Calculated properties

Crystal  Space group  System  Method  Remark  Result  experimental value
Cd₂FeOsO₆ (cadmium iron osmium oxide)  #14  -  r2SCAN+U  -  enthalpy of formation -1.4 eV per atom  -
Nb₃MnP₄ (niobium manganese phosphide)  #25  -  r2SCAN+rVV10  the magnetic order is undecided  maximum local magnetic moment 2.61 μB; magnetization 0.19 T; magnitude of the spin polarization at the Fermi level 65 %; magnetic energy difference ΔE = E_other − E_FM (lowest-energy other order) 0.0 meV per magnetic atom  -
Sc-Co-Ni compound ScCoNi₄  #216  -  r2SCAN meta-GGA  -  total magnetic moment per atom 0.5 Bohr magnetons per atom  -
K₇Nb₄Se₁₂ (potassium niobium selenide)  #189  -  r2SCAN+rVV10  -  volumetric mass density 3.99 g/cm3; ΔE vs. competing phases 140 meV per atom; cohesive energy 4.01 eV per atom; DOS at E_F 0.39 per eV per atom  -
Au₂ScRuO₆ (gold scandium ruthenium oxide)  #2  -  r2SCAN meta-GGA  -  mean atomic volume 13 Å3/atom  -
SrCu₄O₃ (strontium copper oxide)  #60  -  r2SCAN meta-GGA  -  mean atomic volume 14 Å3/atom  -
Co₂PdPtGe₂ (cobalt palladium platinum germanide)  #11  -  r2SCAN meta-GGA  -  maximum local magnetic moment 1.02 μB; magnetization 0.23 T; magnitude of the spin polarization at the Fermi level 45 %; magnetic energy difference ΔE = E_other − E_FM (lowest-energy other order) 11 meV per magnetic atom  -
Mg2MoO4  Fd-3m  -  r2SCAN meta-GGA  -  mean linear thermal expansion coefficient at 300 K within the full quasi-harmonic approximation (r2SCAN) 5.2 ×10⁻⁶ K⁻¹; fraction of the positive contribution to thermal expansion canceled by modes with negative Grüneisen parameters at 300 K (r2SCAN) 27 %  -
Mg₃Rh₂H₁₂ (magnesium rhodium hydride)  #146  -  r2SCAN meta-GGA  -  average E_des (full H₂ desorption) 0.55 eV per molecule; theoretical weight loss on complete H₂ release 4.16 %  -
Mg2SiO4  R-3  -  r2SCAN meta-GGA  -  mean atomic volume 12 Å3/atom  Mg2SiO4 (Pnma): volume 10.37 Å³/atom (diffraction)
Ag₂BiGeO₅  #9  -  r2SCAN+rVV10  -  volumetric mass density 7.36 g/cm3; ΔE vs. competing phases 79 meV per atom; cohesive energy 4.04 eV per atom  -
orthorhombic MgSiO₃ perovskite  -  compare: structure  LDA against the same structure relaxed again  -  ΔE (LDA) relative to the lower-lying structure reported for this attempt 109 meV per atom  -
Mg₄V₃O₇ (magnesium vanadium oxide)  #148  -  HSE06 hybrid DFT  -  mean atomic volume 10 Å3/atom  -
Ni-Pd-In compound NiPd₅In₂  #65  -  r2SCAN meta-GGA  -  total magnetic moment per atom 0.0 Bohr magnetons per atom  -
Fe2GaVO6  R3  -  r2SCAN+U  -  volumetric mass density 5.41 g/cm3; ΔE vs. competing phases 29 meV per atom  -
Y2Rh3AuCd2  P-4m2  -  r2SCAN+rVV10  -  shear modulus 37 GPa; Young's modulus 100 GPa  -
Ca₅P₃ (calcium phosphide)  #62  (201) slab  r2SCAN+rVV10  perhaps lowered by a distortion  γ_surf 0.9 J/m^2  -
WSi₃ (tungsten silicide)  #11  -  r2SCAN meta-GGA  -  enthalpy of formation -0.1 eV per atom  -
Sc-Pt-Al compound ScPt₄Al  #123  element: Al  r2SCAN meta-GGA  -  V_zz(Al) -0.58 10²¹ V/m²; field-gradient asymmetry (V_xx − V_yy)/V_zz at the Al nucleus 0.00; ²⁷Al nuclear quadrupole coupling constant C_Q 2.06 MHz; highest ²⁷Al NQR frequency 0.62 MHz  -
Ba-Ti-Bi compound BaTi₂Bi₂  #139  (001) slab  r2SCAN meta-GGA  -  work function φ 1.5 eV  -
LiNiO₂ (lithium nickel oxide)  #88  -  r2SCAN+U  -  mean atomic volume 8 Å3/atom  -
GaSiSb  #31  -  r2SCAN+rVV10  -  total magnetic moment per atom 0.0 Bohr magnetons per atom  -
Ac₂Ge₃ (actinium germanide)  #122  -  r2SCAN meta-GGA  -  enthalpy of formation -0.8 eV per atom  -
GeO₂  #62  -  r2SCAN meta-GGA  -  shear modulus 41 GPa; Young's modulus 92 GPa  GeO2 (amorphous): Young's modulus 43 GPa; GeO2 (amorphous, vitreous): shear modulus 18.1 GPa (298 K)